DFT results

compound & space group & case & method & remark & result & measured \\
\hline
Ga3Al2P2As3(11-20) slab & R3m, No. 160 & 4.0 Å thick film & PBE & - & E_vac − E_VBM 5.49 eV & - \\
FePd3Cu3Al & P-4m2, No. 115 & Ga incorporated on the Cu sublattice (next to 4 Al, 4 Cu and 4 Pd), 8.33% Ga doping & PBEsol & - & electronic density of states near the Fermi level (within about 0.4 eV) 0.632 states/eV per atom; spin polarisation of the electronic states near the Fermi level -54.17 %; total spin moment per cell 13.86 μ_B; maximum spin magnetic moment on a single atom 3.072 μ_B & - \\
ordered Cd0.5Hg0.5Se & P-4m2, No. 115 & +0.5% biaxial strain in the (001) plane & PBEsol & - & computed E_gap (HOMO-LUMO) 0.019 eV & - \\
C2Si(11-20) slab & P3m1, No. 156 & 4.4 Å thick film & PET-MAD-S 1.6 (machine-learned potential) & - & surface energy 2.28 J/m² & - \\
Bi2O2Se(100) slab & I4/mmm, No. 139 & 3.9 Å thick film & PBE0 & - & E_vac − E_VBM 5.78 eV & Bi2O2Se (I4/mmm): ionisation energy = 5.1 eV (n-type, valence band level) \\
Ta2NbCN2(010) slab & Amm2, No. 38 & 18.5 Å thick film & PBE & - & surface energy 3.14 J/m² & - \\
LiPd4AgAl2 & R-3m, No. 166 & Ni incorporated on the Ag sublattice, 1 out of 4 & PBEsol & - & a-axis lattice constant 4.268 Å; unit cell dimension c 21.03 Å; average nearest-neighbor distance at the 14-coordinate dopant site 2.771 Å; per-atom volume change ΔV/V_0 -1.502 % & - \\
BiSb3Se4Te2 & Pm, No. 6 & - & r²SCAN & - & computed direct band gap 0.459 eV & - \\
Sc4YN5(100) slab & C2/m, No. 12 & 4.7 Å thick film & r²SCAN & - & surface energy 3.41 J/m² & - \\
InGaPSb & P3m1, No. 156 & Pb incorporated on the In sublattice, 1 out of 9 & SevenNet-0 (machine-learned potential) & - & substitution energy 0.70 eV & - \\
TiTa2NbC4 & R3m, No. 160 & Hf incorporated on the Ti sublattice, 1 out of 4 & PBE & - & substitution energy 0.00 eV & - \\
K2AgTaS4(010) slab & Fddd, No. 70 & 6.8 Å thick film & PBE & - & mean nearest-neighbour (NN) spacing 2.536 Å; film thickness measured between the outermost atomic centers 5.234 Å; closest atom–atom distance 2.286 Å & - \\
zinc-blende AlP & F-43m & Hg substituting for Al, 1 in 16 & PET-OMAD-S (machine-learned potential) & - & substitution energy 2.01 eV & - \\
luzonite-type In0.25Ga0.75P & - & - & PBE & - & computed bandgap energy 1.05 eV & - \\
NbLi & Pm-3m, No. 221 & - & r²SCAN & - & electronic density of states near the Fermi level (within about 0.4 eV) 0.586 states/eV per atom & - \\
orthorhombic GeSe & - & two-dimensional (2D) nanosheet, 2-layer slab & PBEsol & - & CBM depth below vacuum 3.62 eV & GeSe (Pnma): electron affinity = 4.27 eV (ionisation energy less the band gap) \\
HfPbSi4N8 & P1, No. 1 & - & GFN1-xTB (tight binding) & - & Hill-averaged shear modulus G_H 49.06 GPa; Hill-averaged Young's modulus 132.8 GPa; highest Γ-point phonon frequency of the simulation cell 892.9 cm⁻¹ & - \\
Ga2AlN3(010) slab & Imm2, No. 44 & 19.1 Å thick film & PBE & - & surface energy 1.72 J/m² & - \\
TiO2 & Pnma, No. 62 & - & Buckingham (force field) & - & volume 17.1 Å^3/atom & TiO2 (P42/mnm): volume = 10.39 Å³/atom (300 K, diffraction) \\
L12 Fe3Ni & Pm-3m & (111) surface, 8.1 Å film & PBE & - & electronic density of states near the Fermi level (within about 0.2 eV) 1.165 states/eV per atom; spin polarisation of the electronic states near the Fermi level -45.44 %; maximum spin magnetic moment on a single atom 2.689 μ_B & - \\
Pb5S4Te & R-3m & - & PET-OMat-S (machine-learned potential) & - & Hill-averaged shear modulus G_H 25.10 GPa; Hill-averaged Young's modulus 63.92 GPa; second-order elastic constant C11 79.19 GPa; second-order elastic constant C12 27.00 GPa; second-order elastic constant C13 36.35 GPa; second-order elastic constant C33 65.40 GPa & - \\
La4Mn7CoGe4 & R3m, No. 160 & - & LDA & - & magnetization M 0.17 Bohr magnetons per atom & - \\
β-NaS & P6_3/mmc, No. 194 & - & LDA & doubtful: it includes the strain energy of another functional's geometry & formation energy per atom -1.00 eV per atom & formation enthalpy = -398 kJ/mol for Na2S2 (powder, 298.15 K, experimental value quoted from the National Bureau of Standards tables) \\
Ga4Te2SeS & P3m1, No. 156 & Sn incorporated on the Ga sublattice (site 4 of 4), 1 out of 16 & SevenNet-l3i5+D3(BJ) (machine-learned potential) & - & substitution energy 0.48 eV & - \\